When the N_O defect (3-fold site) in sanmartinite (ZnWO₄) (6.25% N doping) is calculated with PBEsol (remark: doubtful), the computed width of the largest electronic gap close to E_F is 1.748 eV. When the neutral V_F defect in sellaite (MgF₂) (24-atom simulation cell) is calculated with PBEsol+D3(BJ), the computed width of the largest electronic gap close to E_F is 4.790 eV and the computed E_LUMO − E_HOMO is 0.567 eV. As measured, undoped MgF2 (P42/mnm) has a band gap of 12.4 eV (reflectance). When the Ga_Zn defect (site 5 of 6) in Zn₃SeTe₂ (space group #156) (5.56% Ga doping) is calculated with r2SCAN, the computed width of the largest electronic gap close to E_F is 1.081 eV and the computed E_LUMO − E_HOMO is 0.000 eV. We ran HSE03 on Li₂CuMoWO₈ (space group #1) (remark: doubtful) and found that its computed width of the largest electronic gap close to E_F is 3.012 eV. We ran PBE0@PBE on ordered Sn₀.₂₅Si₀.₇₅O₂ (space group #5) and found that its computed width of the largest electronic gap close to E_F is 6.072 eV and its computed E_LUMO − E_HOMO is 6.072 eV. When the Cd_Fe defect in KFeSe₂ (space group #15) (sublattice concentration 1/8) is calculated with HSE06, the computed width of the largest electronic gap close to E_F is 1.414 eV, the computed E_LUMO − E_HOMO is 0.166 eV, the cell spin magnetic moment is 4 μB and the largest on-site spin moment is 3.551 μB. We ran revPBE on the neutral V_Cd defect (site 1 of 3) in ordered Cd₀.₇₅Zn₀.₂₅S (space group #156) (32-atom simulation cell) (remark: doubtful: the moment doesn't fit the electron count, so bands are partly filled on this k-mesh) and found that its computed width of the largest electronic gap close to E_F is 1.460 eV and its computed E_LUMO − E_HOMO is 0.000 eV. When the neutral Siᵢ defect in sinoite (Si₂N₂O) (40-atom simulation cell) is calculated with HSE06@PBE, the computed width of the largest electronic gap close to E_F is 3.389 eV and the computed E_LUMO − E_HOMO is 3.389 eV. When the Se_P defect in Mg₃P₂ (space group #224) (6.25% Se doping) is calculated with HSE06, the computed width of the largest electronic gap close to E_F is 1.569 eV and the computed E_LUMO − E_HOMO is 0.000 eV. As measured, undoped Mg3P2 (Ia-3) has a band gap of 1.6 eV (approximate value). We ran HSE06@PBE on La₂Pt₂O₇ (space group #227) and found that its computed width of the largest electronic gap close to E_F is 2.474 eV and its computed E_LUMO − E_HOMO is 2.474 eV. When the neutral V_N defect (site 2 of 6) in Sc₂InAl₃N₆ (space group #38) (24-atom simulation cell) is calculated with revPBE, the computed width of the largest electronic gap close to E_F is 0.842 eV and the computed E_LUMO − E_HOMO is 0.000 eV. When the Re_Mo defect (site 3 of 3) in ordered W₀.₂₅Mo₀.₇₅S₂ (space group #25) (sublattice concentration 1/6) is calculated with PBE+D3(BJ), the computed width of the largest electronic gap close to E_F is 0.601 eV and the computed E_LUMO − E_HOMO is 0.000 eV.